## low quartz (silica)
Tersoff (force field) results
remark: without LO-TO splitting
ω_max(Γ): 1228 cm⁻¹
experiment: highest zone-centre phonon 1157 cm⁻¹ (1.5 K, infrared reflectivity fit)

## CdHgZnS₃ (space group P3m1, #156)
DFT-PBE results
remark: without LO-TO splitting
ω_max(Γ): 306 cm⁻¹

## Na₆SbBi (space group P6̄m2, #187), +2% uniaxial strain along [0001], other dimensions held
DFT (LDA) results
remark: without LO-TO splitting
ω_max(Γ): 196 cm⁻¹

## In2S2Se (space group P-3m1)
PBE+D3(BJ) results
remark: without LO-TO splitting
ω_max(Γ): 291 cm⁻¹

## NaLiTa2Se6 (space group R32)
SevenNet-l3i5+D3(BJ) (machine-learned potential) results
remark: without LO-TO splitting
ω_max(Γ): 298 cm⁻¹

## δ-niobium nitride, on the lattice of ZrN
vdW-DF-cx results
remark: without LO-TO splitting
ω_max(Γ): 243 cm⁻¹

## AuSbS₂ (space group P4mm, #99), +1.2% uniaxial strain along [110]
PBE+D3(BJ) results
remark: without LO-TO splitting
ω_max(Γ): 315 cm⁻¹

## stannite Cu2CdSnS4 (space group I-42m)
DFT (r2SCAN) results
remark: without LO-TO splitting
ω_max(Γ): 346 cm⁻¹

## NaLaW₂Se₈ (space group I4̄, #82)
PET-OMat-S (machine-learned potential) results
remark: without LO-TO splitting
ω_max(Γ): 297 cm⁻¹

## H₄CaMgO₄ (space group C2/m, #12)
SevenNet-l3i5+D3(BJ) (machine-learned potential) results
remark: without LO-TO splitting
ω_max(Γ): 3749 cm⁻¹

## ScBN₂ (space group P4/mmm, #123)
PET-MAD-S 1.6 (machine-learned potential) results
remark: without LO-TO splitting
ω_max(Γ): 701 cm⁻¹

## copper aluminum diselenide (space group R3̄m, #166)
DFT-PBEsol results
remark: without LO-TO splitting
ω_max(Γ): 373 cm⁻¹

## MnFePtPd (space group Pmmm)
MACE-MPA-0 (machine-learned potential) results
remark: not the ground state; without LO-TO splitting
ω_max(Γ): 224 cm⁻¹

## InGa₃Te₂Se₂ (space group P3m1, #156), +2% uniaxial strain along [0001]
PBE+D3(BJ) results
remark: without LO-TO splitting
ω_max(Γ): 281 cm⁻¹

## GaB₂N₂Sb (space group P3m1, #156)
PET-OMAD-S (machine-learned potential) results
remark: without LO-TO splitting
ω_max(Γ): 1066 cm⁻¹

## K₃Au₃Sb₂ (space group R3̄m, #166), +0.75% uniaxial strain along [0001]
DFT-PBE results
remark: without LO-TO splitting
ω_max(Γ): 179 cm⁻¹

## SiGe (space group P3m1, #156)
DFT-PBE results
remark: without LO-TO splitting
ω_max(Γ): 458 cm⁻¹
experiment: Si0.5Ge0.5 (diamond-type random alloy, Fd-3m): highest zone-centre phonon 490 cm⁻¹ (film, 300 K, Raman scattering)

## cubic lithium sulfide, +1% biaxial strain in the (001) plane
AM05 results
remark: without LO-TO splitting
ω_max(Γ): 377 cm⁻¹
experiment: unstrained Li2S (Fm-3m): highest zone-centre phonon 373 cm⁻¹ (powder, Raman spectroscopy)

## L12 trinickel silicide
DFT (r2SCAN) results
remark: without LO-TO splitting
ω_max(Γ): 339 cm⁻¹

## HfCo₂ (space group Fd3̄m, #227), at 12 GPa
PET-OMAD-S (machine-learned potential) results
remark: without LO-TO splitting
ω_max(Γ): 371 cm⁻¹

## TaMoO₄ (space group P2₁/c, #14)
MACE-MPA-0 (machine-learned potential) results
remark: without LO-TO splitting
ω_max(Γ): 753 cm⁻¹

## Ba3ZrHf2O9 (space group P4/mmm)
SevenNet-l3i5 (machine-learned potential) results
remark: without LO-TO splitting
ω_max(Γ): 697 cm⁻¹

## WSSe, atomically thin sheet, -1% biaxial strain in its plane
Stillinger-Weber (force field) results
remark: without LO-TO splitting
ω_max(Γ): 482 cm⁻¹

## InGaPAs (space group P3m1), +1.2% biaxial strain in the (0001) plane
DFT (LDA) results
remark: without LO-TO splitting
ω_max(Γ): 324 cm⁻¹

## In₃GaSe₄ (space group P3m1, #156)
PBE+D3(BJ) results
remark: without LO-TO splitting
ω_max(Γ): 258 cm⁻¹

## rock-salt LiBr (space group Fm-3m)
DFT-PBEsol results
remark: without LO-TO splitting
ω_max(Γ): 181 cm⁻¹
experiment: LiBr (Fm-3m): highest zone-centre phonon 171 cm⁻¹ (film, 295 K, far-infrared transmission minimum)

## PdCu₇ (space group Pmm2, #25)
PET-OMAD-S (machine-learned potential) results
remark: without LO-TO splitting
ω_max(Γ): 263 cm⁻¹

## Pb2CGe (space group P3m1)
PET-OMat-S (machine-learned potential) results
remark: without LO-TO splitting
ω_max(Γ): 574 cm⁻¹

## ScInAl₂N₄ (space group P3m1, #156)
DFT (r2SCAN) results
remark: without LO-TO splitting
ω_max(Γ): 777 cm⁻¹

## hexagonal close-packed palladium, +2% biaxial strain in the (10-10) plane
PET-OMAD-S (machine-learned potential) results
remark: without LO-TO splitting
ω_max(Γ): 208 cm⁻¹

## Al₂NP (space group R3m, #160), -0.5% uniaxial strain along [11-20]
PBE+D3(BJ) results
remark: without LO-TO splitting
ω_max(Γ): 646 cm⁻¹

## macedonite (lead titanate), -1.6% uniaxial strain along [110]
DFT (r2SCAN) results
remark: without LO-TO splitting
ω_max(Γ): 737 cm⁻¹
experiment: unstrained PbTiO3 (tetragonal, P4mm): highest zone-centre phonon 794 cm⁻¹ (single crystal, A1(LO3) mode, Raman)